trigonal Ti2HfCN2 (P-3m1, no. 164)
functional: PBEsol
density of states within about 0.2 eV of the Fermi level: 0.329 states/eV per atom
shear modulus (Hill average): 188.7 GPa
Young's modulus (Hill average): 458.1 GPa
elastic constant C11: 504.9 GPa
elastic constant C12: 124.7 GPa
elastic constant C13: 164.1 GPa

orthorhombic ordered SnS1.5Te0.5 (Pmc2_1, no. 26)
functional: PBE+D3(BJ)
density of states within about 0.4 eV of the Fermi level: 0.183 states/eV per atom

cubic ordered Ta0.25Nb0.75 (Fm-3m, no. 225)
functional: PBE
density of states within about 0.4 eV of the Fermi level: 1.394 states/eV per atom
energy of mixing from Ta and Nb in the Im-3m structure: -1.175 meV/atom

orthorhombic ordered In0.2Al0.8As0.8Sb0.2(010) surface (Imm2, no. 44), thickness t = 8.2 Å
functional: PBE
remark: doubtful: it includes the strain energy of another functional's geometry
surface energy: 0.62 J/m2

rhombohedral ordered AlP0.5As0.5 (R3m, no. 160), Ga on the Al site (next to 1 As and 3 P), 1 out of 14
functional: PET-OMat-S+D3(BJ) (machine-learned potential)
substitution energy: 0.34 eV

rhombohedral Mg2TiGeO6 (R3, no. 146)
functional: PBEsol
electron effective mass: 1.35 m_e

monoclinic ordered Hf0.5Zr0.5O2(001) surface (P2_1, no. 4), thickness t = 15.7 Å
functional: PBEsol
electron affinity: 1.47 eV

TaNbN2 (P-6m2), (11-20) surface, 7.4 Å film
functional: PBEsol
remark: doubtful: it includes the strain energy of another functional's geometry
surface energy: 3.45 J/m2

MnSe (Fm-3m), (001) surface, 10.5 Å film
functional: PBEsol
remark: not the ground state
calculated band gap: 0.00 eV
experiment: bulk MnSe (NaCl type, Fm-3m): band gap = 2.5 eV

monoclinic ordered Hf0.6Zr0.4N (C2/m, no. 12)
functional: optB88-vdW
density of states within about 0.4 eV of the Fermi level: 0.310 states/eV per atom

GeSb2SeTe3, isolated sheet
functional: PBEsol
lattice constant a: 4.131 Å
mean distance to the nearest neighbour: 2.914 Å
height between the outermost atoms: 10.64 Å
mean distance from Se to its 6 nearest neighbours: 2.983 Å

PbCdSeTe (R3m), Sb substituting for Te, 1 in 7
functional: PET-OMAD-S (machine-learned potential)
substitution energy: 1.11 eV

Ga3AlN2P2 (P3m1), O substituting for N (next to 3 Al and 1 Ga), 1 in 8
functional: PBE+D3(BJ)
remark: doubtful: it includes the strain energy of another functional's geometry
substitution energy: -1.62 eV

zinc-blende ZnTe(110) surface, thickness t = 10.9 Å
functional: HSE06
electron affinity: 3.22 eV
experiment: ZnTe (F-43m): electron affinity = 3.5 eV (300 K)

GeCrTe3 (R-3), sheet, 2 layers
functional: rev-vdW-DF2
ionization potential: 5.13 eV

InGaTe2, sheet
functional: PBE
remark: doubtful
electron affinity: 3.58 eV

cubic Nb6PbSn (Pm-3, no. 200), neutral Sn-site vacancy, 32-atom host supercell
functional: PBE
mean outward shift of the defect site's first shell of neighbours: -0.042 Å
largest shift of a host atom: 0.043 Å

rhombohedral PbSnS2(10-10) surface (R-3m, no. 166), thickness t = 4.8 Å
functional: PBE
electron affinity: 4.08 eV

MoSeTe (P3m1), neutral Se vacancy (site 1 of 4), 36-atom cell
functional: r²SCANh
calculated gap between filled and empty levels: 0.000 eV

Cs4SnGeI7Cl5 (P1)
functional: LDA
remark: doubtful: it includes the strain energy of another functional's geometry
formation energy: -1.40 eV/atom

CdI2-type SnSe2
functional: HSEsol
calculated band gap: 0.93 eV
experiment: band gap = 1.2 eV (300 K, optical absorption)

D0c Pt3Al(101) surface, thickness t = 6.7 Å
functional: PBE
density of states within about 0.2 eV of the Fermi level: 0.758 states/eV per atom

rock-salt PbTe (Fm-3m), In substituting for Pb, 1 in 16
functional: PBE
remark: doubtful
net spin moment of the cell: 0.318 μB
largest spin moment on one atom: 0.057 μB

rhombohedral ScZnInO4 (R3m, no. 160), neutral Sc-site vacancy, 28-atom host supercell
functional: PBE
net spin moment of the cell: 3 μB
largest spin moment on one atom: 0.585 μB